Calculated properties

Co2Ni3Si10 [I4/mmm] was studied in DFT-PBEsol, where its bulk modulus B_0 equals 176 GPa.
Within SevenNet-0 (machine-learned potential), In3Na5O4 [C2/m] is found to have a bulk modulus B_0 of 41 GPa.
Within DFT (r2SCAN), O6PbSn2Sr [P4/mmm] is found to have a bulk modulus B_0 of 169 GPa.
wurtzite GeSi [P63mc] was studied in PET-OMat-S (machine-learned potential), where its bulk modulus B_0 equals 72 GPa.
Within PET-OMAD-S (machine-learned potential), 4H-elemental silicon [P63/mmc] is found to have a bulk modulus B_0 of 87 GPa. In the lab, Si (diamond, Fd-3m) shows a bulk modulus of 98.8 GPa.
ZrO2 [P42/nmc] was studied in PET-OMAD-S+D3(BJ) (machine-learned potential), where its bulk modulus B_0 equals 192 GPa. Experimentally, ZrO2 (phase not stated) has a bulk modulus of 212 GPa.
cubic zirconium mononitride was studied in DFT-PBEsol, where its bulk modulus B_0 equals 270 GPa. As measured, it has a bulk modulus of 248 GPa.
Within GFN1-xTB (tight binding), Si11Sn [Cm] is found to have a bulk modulus B_0 of 83 GPa.
InS [Fm-3m] was studied in PET-MAD-S 1.6 (machine-learned potential), where its bulk modulus B_0 equals 54 GPa.
Within MACE-MPA-0 (machine-learned potential), CoMn [Pm-3m] is found to have a bulk modulus B_0 of 180 GPa.
Within PET-OMAD-S (machine-learned potential), GeSc2Te4 [Cccm] is found to have a bulk modulus B_0 of 48 GPa.
Within PET-OMat-S (machine-learned potential), Sr2SnMnO6 [P4/mmm] (remark: not the ground state) is found to have a bulk modulus B_0 of 134 GPa.
AlInN3Sc [P3m1] was studied in MACE-MPA-0+D3(BJ) (machine-learned potential), where its bulk modulus B_0 equals 221 GPa.
CoHfSi [F-43m] was studied in DFT-PBEsol, where its bulk modulus B_0 equals 166 GPa.
Within PET-MAD-S 1.6 (machine-learned potential), AlAs5Ga4 [R3m] is found to have a bulk modulus B_0 of 64 GPa.
Within Stillinger-Weber (force field), CdHgSe3Zn [P3m1] is found to have a bulk modulus B_0 of 57 GPa.
strontium disulfide (SrS2) [I4/mcm] was studied in SevenNet-0 (machine-learned potential), where its bulk modulus B_0 equals 42 GPa.
AlAsBN [P-6m2] was studied in PET-MAD-S 1.6+D3(BJ) (machine-learned potential), where its bulk modulus B_0 equals 78 GPa.
KLaHf2O6 [P4/mmm] was studied in DFT-PBE, where its bulk modulus B_0 equals 165 GPa.
niobium(IV) carbide (NbC) [P63/mmc] (using the NbN cell parameters) was studied in PET-OMAD-S (machine-learned potential), where its bulk modulus B_0 equals 351 GPa. In experiments on unstrained NbC (Fm-3m), the bulk modulus is 300 GPa (room-temperature experiment of Brown et al. 1966).
Within DFT-PBE, Al2InO6Sc [P-3m1] is found to have a bulk modulus B_0 of 188 GPa.
ClI2Na3 [P-3m1] was studied in DFT-PBE, where its bulk modulus B_0 equals 18 GPa.
C4Ge4Hf3Si5 [Pm] was studied in PET-OMAD-S (machine-learned potential), where its bulk modulus B_0 equals 120 GPa.
Within MACE-MPA-0 (machine-learned potential), Ir3O8 [Cmmm] is found to have a bulk modulus B_0 of 243 GPa.